Computed values

PET-OMat-S (machine-learned potential) gives Zr4Cu6AlGa (No. 42) an E_f of -0.3 eV per atom.

r²SCAN predicts that a (110)-oriented surface of Rh4CoNi5 (No. 12) (10.5 Å film) has a γ_surf of 2.5 J/m2.

LDA gives neutral antisite P on the As sublattice (site 2 of 2) in In3PAsSb (No. 6) (24-atom cell, from the pure elements) (remark: doubtful: it includes the strain energy of another functional's geometry) a formation energy of 0.1 eV.

HSEsol+SOC predicts that a (010)-oriented surface of VAu (No. 11) (4.1 Å film) (remark: doubtful: it includes the strain energy of another functional's geometry) has a γ_surf of 1.7 J/m2.

LDA gives Pt replacing Pd (site 1 of 2) in NbWPd2Si2 (No. 11) (1 in 8) a D(E) averaged from about 0.4 eV below to about 0.4 eV above E_F of 0.500 states/eV per atom.

r²SCAN predicts that S replacing P in SrAuP (No. 71) (1 in 8) has a D(E) averaged from about 0.4 eV below to about 0.4 eV above E_F of 0.124 states/eV per atom.

r²SCAN gives BaYAgTe3 (No. 63) an a of 4.531 Å, a b lattice parameter of 15.12 Å and a unit cell dimension c of 11.50 Å. Experimentally, it has a = 4.477, b = 14.856, c = 11.336 Å (diffraction, on the paper's own axes).

HSE06 gives Ti replacing In in indium phosphate (InPO4) (No. 141) (1 in 8) a computed energy gap between occupied and unoccupied states of 3.071 eV, a net spin magnetic moment per cell of 1 Bohr magnetons and a max. atomic spin moment m_s of 0.852 Bohr magnetons.

r²SCAN gives Al substituting for In in InGaSb2 (I-42d) (1 in 8) a substitution energy of 0.0 eV.

MACE-MPA-0 (machine-learned potential) predicts that Co2Cu3Al2 (No. 12) has a cell volume per atom of 12 Å³/atom.

PBEsol gives a neutral vacant Co site (site 3 of 3) in Co5Ge (No. 65) (36-atom cell, Co-rich) a formation energy of 1.7 eV.

HSE06 predicts that a neutral vacant Y site (next to 16 Ga) in Y2PdGa7 (No. 99) (30-atom cell, from the pure elements) (remark: doubtful: it includes the strain energy of another functional's geometry) has a formation energy of 2.9 eV.

rev-vdW-DF2 predicts that ZrMoS2Te2 (Cm) has a D(E) averaged from about 0.4 eV below to about 0.4 eV above E_F of 0.638 states/eV per atom.

HSE06 gives CoVS3 (P21/m) a D(E) averaged from about 0.2 eV below to about 0.2 eV above E_F of 0.218 states/eV per atom.

HSE06 gives vanadium replacing Nb (next to 2 Au and 12 Nb) in Nb3Au2 (No. 139) (1 in 15) a D(E) averaged from about 0.4 eV below to about 0.4 eV above E_F of 0.505 states/eV per atom.

MS1 gives a neutral vacant Ni site in UNi4Zn (No. 216) (24-atom cell, from the pure elements) (remark: doubtful: it includes the strain energy of another functional's geometry) a formation energy of 1.5 eV.

HISS predicts that MoCo8 (No. 139) (remark: doubtful: the cells may be in different spin or electronic states, so their differences needn't come from the stated change) has a D(E) averaged from about 0.4 eV below to about 0.4 eV above E_F of 0.335 states/eV per atom, a spin polarization near the Fermi level of 37.46 % and a max. atomic spin moment m_s of 2.163 Bohr magnetons.

optB86b-vdW predicts that a (10-10)-oriented surface of Sc3RuPt2 (No. 164) (15.8 Å film) has a computed VBM–CBM gap of 0.0 eV.

MACE-MPA-0 (machine-learned potential) gives a neutral vacant B site in K3BP2 (No. 15) (24-atom cell, from the pure elements) a formation energy of 0.8 eV.

BEEF-vdW predicts that a neutral vacant Ir site (next to 3 Co, 8 Ir and 1 Ni) in Ir6CoNi (No. 12) (32-atom cell) has a D(E) averaged from about 0.4 eV below to about 0.4 eV above E_F of 1.234 states/eV per atom, a spin polarization near the Fermi level of -4.31 %, a net spin magnetic moment per cell of 7.263 Bohr magnetons and a max. atomic spin moment m_s of 1.450 Bohr magnetons.

HSE06 predicts that SnGe3 (Imm2) has a computed VBM–CBM gap of 0.0 eV.

r²SCAN+rVV10 predicts that N substituting for O (site 6 of 7) in PbZr3O7 (P21/m) (1 in 28) has a net spin magnetic moment per cell of 1 Bohr magnetons and a max. atomic spin moment m_s of 0.120 Bohr magnetons.

mBEEF predicts that Zr2Sn4S5ClSe6 (Pm) (close pair) (remark: doubtful: it includes the strain energy of another functional's geometry) has a pair interaction energy (negative = attractive) of -0.081 eV.

v2-sregTM predicts that a (101)-oriented surface of Zr2Sn (No. 140) (6.6 Å film) has a D(E) averaged from about 0.2 eV below to about 0.2 eV above E_F of 1.208 states/eV per atom.